First-principles data

Crystal  Space group  Method  Result  experimental value
MgPo  R-3m  HSE  calculated smallest valence-to-conduction band separation at the same k-point 1.03 eV  -
orthorhombic AgCoPtO4  No. 74  HSE  calculated smallest valence-to-conduction band separation at the same k-point 2.55 eV  -
MgSnO2F2  Pmmm  HSE  calculated smallest valence-to-conduction band separation at the same k-point 3.59 eV  -
cubic ZrOSe  No. 198  HSE  calculated smallest valence-to-conduction band separation at the same k-point 3.62 eV; calculated energy gap including spin-orbit interaction 2.80 eV  -
orthorhombic K2NaInBi2  No. 72  HSE  calculated smallest valence-to-conduction band separation at the same k-point 0.64 eV  -
SnSe  R3m  HSE  calculated smallest valence-to-conduction band separation at the same k-point 0.19 eV  SnSe (orthorhombic layered, Pnma): smallest direct gap 1.06 eV (single crystal, 300 K, spectroscopic ellipsometry)
monoclinic Ag2Zn2ThSiO4(AsO4)2  No. 15  HSE  calculated smallest valence-to-conduction band separation at the same k-point 3.28 eV  -
rhombohedral PbGe2I6  No. 148  HSE  calculated smallest valence-to-conduction band separation at the same k-point 2.68 eV  -
ZnMn2WN4  Pmn21  HSE  calculated smallest valence-to-conduction band separation at the same k-point 3.11 eV; density 6.72 g/cm^3; energy relative to competing phases -53 meV/atom  -
tetragonal BeZnGe2As4  No. 121  HSE  calculated smallest valence-to-conduction band separation at the same k-point 0.73 eV  -
cubic Sr2AgSb  No. 225  HSE  calculated smallest valence-to-conduction band separation at the same k-point 0.39 eV  -
tetragonal tetraarsenic tetrasulfide  No. 121  r2SCAN+rVV10  calculated smallest valence-to-conduction band separation at the same k-point 2.08 eV  -